First-principles data

## Cs2NaTlF6 [Fm-3m]
r2SCAN meta-GGA results
band gap pressure coefficient: 51.0 meV/GPa
theoretical band-gap deformation potential dE_g/d ln V: -2.01 eV
theoretical derivative of the smallest direct gap with respect to ln V: -2.01 eV
bulk modulus (K): 39.4 GPa

## tavorite-type Fe(SO4)(OH)
r2SCAN+U results
band gap pressure coefficient: 9.3 meV/GPa
theoretical band-gap deformation potential dE_g/d ln V: -0.66 eV
theoretical derivative of the smallest direct gap with respect to ln V: -0.70 eV
d(log moment)/d(log volume): 0.04
bulk modulus (K): 70.7 GPa

## Fe(CO3)(SO4) [P-1]
r2SCAN+U+rVV10 results
band gap pressure coefficient: -34.0 meV/GPa
theoretical band-gap deformation potential dE_g/d ln V: 0.83 eV
theoretical derivative of the smallest direct gap with respect to ln V: 0.81 eV
d(log moment)/d(log volume): 0.04
bulk modulus (K): 24.3 GPa

## Cs2Al2O(AsO4)2 [P-1]
r2SCAN meta-GGA results
band gap pressure coefficient: 77.3 meV/GPa
theoretical band-gap deformation potential dE_g/d ln V: -2.19 eV
theoretical derivative of the smallest direct gap with respect to ln V: -2.11 eV
bulk modulus (K): 28.3 GPa

## Dion–Jacobson layered perovskite CsLaNb2O7
r2SCAN meta-GGA results
band gap pressure coefficient: 9.9 meV/GPa
theoretical band-gap deformation potential dE_g/d ln V: -0.76 eV
bulk modulus (K): 76.9 GPa

## Sr2HfSe4 [Pbam]
r2SCAN+rVV10 results
band gap pressure coefficient: -47.3 meV/GPa
theoretical band-gap deformation potential dE_g/d ln V: 2.40 eV
theoretical derivative of the smallest direct gap with respect to ln V: 2.40 eV
bulk modulus (K): 50.6 GPa

## monoclinic AgMg3(CO3)4 [C2, No. 5]
r2SCAN meta-GGA results
band gap pressure coefficient: 9.7 meV/GPa
theoretical band-gap deformation potential dE_g/d ln V: -0.96 eV
theoretical derivative of the smallest direct gap with respect to ln V: -1.05 eV
d(log moment)/d(log volume): -0.05
bulk modulus (K): 98.5 GPa

## monoclinic BaYFe4O7 [P21, No. 4]
r2SCAN+U results
band gap pressure coefficient: -14.9 meV/GPa
theoretical band-gap deformation potential dE_g/d ln V: 1.71 eV
theoretical derivative of the smallest direct gap with respect to ln V: 1.21 eV
d(log moment)/d(log volume): 0.11
bulk modulus (K): 115 GPa

## KFeCr2O8 [C2/m]
r2SCAN+U results
band gap pressure coefficient: 16.4 meV/GPa
theoretical band-gap deformation potential dE_g/d ln V: -0.41 eV
theoretical derivative of the smallest direct gap with respect to ln V: -0.41 eV
d(log moment)/d(log volume): 0.03
bulk modulus (K): 25.0 GPa

## rhombohedral Cs3Ag3Sb2 [R-3m, No. 166]
r2SCAN+rVV10 results
band gap pressure coefficient: -83.7 meV/GPa
theoretical band-gap deformation potential dE_g/d ln V: 1.66 eV
theoretical derivative of the smallest direct gap with respect to ln V: 0.09 eV
bulk modulus (K): 19.8 GPa

## Ba3Dy2O5Cl2 [I4/mmm]
r2SCAN meta-GGA results
remark: 4f levels left out
band gap pressure coefficient: -18.8 meV/GPa
theoretical band-gap deformation potential dE_g/d ln V: 1.33 eV
theoretical derivative of the smallest direct gap with respect to ln V: 1.27 eV
bulk modulus (K): 70.5 GPa

## monoclinic MgV4O8 [Cm, No. 8]
r2SCAN+U results
band gap pressure coefficient: -11.9 meV/GPa
theoretical band-gap deformation potential dE_g/d ln V: 1.60 eV
theoretical derivative of the smallest direct gap with respect to ln V: 2.21 eV
d(log moment)/d(log volume): 0.21
bulk modulus (K): 134 GPa

## orthorhombic SnO [Pca21, No. 29]
r2SCAN+rVV10 results
band gap pressure coefficient: -81.4 meV/GPa
theoretical band-gap deformation potential dE_g/d ln V: 1.60 eV
theoretical derivative of the smallest direct gap with respect to ln V: -1.35 eV
bulk modulus (K): 19.6 GPa
experimental value: SnO (P4/nmm): bulk modulus = 35 GPa (powder, energy-dispersive X-ray diffraction under pressure)

## Na2Ti3O7 [P21/m]
r2SCAN meta-GGA results
band gap pressure coefficient: 17.9 meV/GPa
theoretical band-gap deformation potential dE_g/d ln V: -1.81 eV
theoretical derivative of the smallest direct gap with respect to ln V: -1.73 eV
bulk modulus (K): 101 GPa

## hexagonal Ca6CoN5 [P63/mcm, No. 193]
r2SCAN meta-GGA results
band gap pressure coefficient: -14.1 meV/GPa
theoretical band-gap deformation potential dE_g/d ln V: 1.17 eV
theoretical derivative of the smallest direct gap with respect to ln V: 1.17 eV
d(log moment)/d(log volume): 0.10
bulk modulus (K): 82.8 GPa

## Ga2SbAs [I-42d]
r2SCAN+rVV10 results
band gap pressure coefficient: 122 meV/GPa
theoretical band-gap deformation potential dE_g/d ln V: -7.86 eV
theoretical derivative of the smallest direct gap with respect to ln V: -7.86 eV
bulk modulus (K): 64.4 GPa

## tetragonal CsAuBr3 perovskite [I4/mmm]
r2SCAN+rVV10 results
band gap pressure coefficient: -252 meV/GPa
theoretical band-gap deformation potential dE_g/d ln V: 4.97 eV
theoretical derivative of the smallest direct gap with respect to ln V: 4.55 eV
bulk modulus (K): 19.7 GPa

## rhombohedral RbNdSe2 [R-3m, No. 166]
r2SCAN+rVV10 results
remark: 4f levels left out
band gap pressure coefficient: -51.6 meV/GPa
theoretical band-gap deformation potential dE_g/d ln V: 1.99 eV
theoretical derivative of the smallest direct gap with respect to ln V: 2.16 eV
bulk modulus (K): 38.7 GPa

## tetragonal La5AgSe8 [I-4, No. 82]
r2SCAN+rVV10 results
band gap pressure coefficient: -16.4 meV/GPa
theoretical band-gap deformation potential dE_g/d ln V: 1.08 eV
theoretical derivative of the smallest direct gap with respect to ln V: 1.36 eV
bulk modulus (K): 65.4 GPa

## rhombohedral SrAsH [R3m, No. 160]
r2SCAN meta-GGA results
band gap pressure coefficient: -63.5 meV/GPa
theoretical band-gap deformation potential dE_g/d ln V: 2.31 eV
theoretical derivative of the smallest direct gap with respect to ln V: 1.41 eV
bulk modulus (K): 36.5 GPa

## cubic InGa7As8 [F-43m, No. 216]
r2SCAN meta-GGA results
band gap pressure coefficient: 99.7 meV/GPa
theoretical band-gap deformation potential dE_g/d ln V: -6.97 eV
bulk modulus (K): 69.9 GPa

## C3H9AsN6O4 [P-1]
r2SCAN+rVV10 results
band gap pressure coefficient: -53.9 meV/GPa
theoretical band-gap deformation potential dE_g/d ln V: 1.02 eV
theoretical derivative of the smallest direct gap with respect to ln V: 0.89 eV
bulk modulus (K): 18.9 GPa

## monoclinic Y(SeO3)F [P21/c, No. 14]
r2SCAN meta-GGA results
band gap pressure coefficient: -3.8 meV/GPa
theoretical band-gap deformation potential dE_g/d ln V: 0.25 eV
theoretical derivative of the smallest direct gap with respect to ln V: 0.36 eV
bulk modulus (K): 66.3 GPa

## monoclinic Sr2Bi2O2Se3 [C2/m, No. 12]
r2SCAN meta-GGA results
band gap pressure coefficient: -41.0 meV/GPa
theoretical band-gap deformation potential dE_g/d ln V: 1.71 eV
theoretical derivative of the smallest direct gap with respect to ln V: 0.64 eV
bulk modulus (K): 41.7 GPa